## barium indium oxide (Ba₂In₂O₅) (Pmm2), (100)-oriented surface, terminated by Ba₂O₂ over In₂O₃, from the bulk band edges
r2SCAN results
electron affinity: 1.62 eV

## α-gallium mononitride(101̄0) slab, terminated by GaN over GaN, from the bulk band edges
HSE06 results
electron affinity: 3.19 eV
expt.: electron affinity 4.06 eV ((10-10) face, scanning tunnelling spectroscopy in vacuum)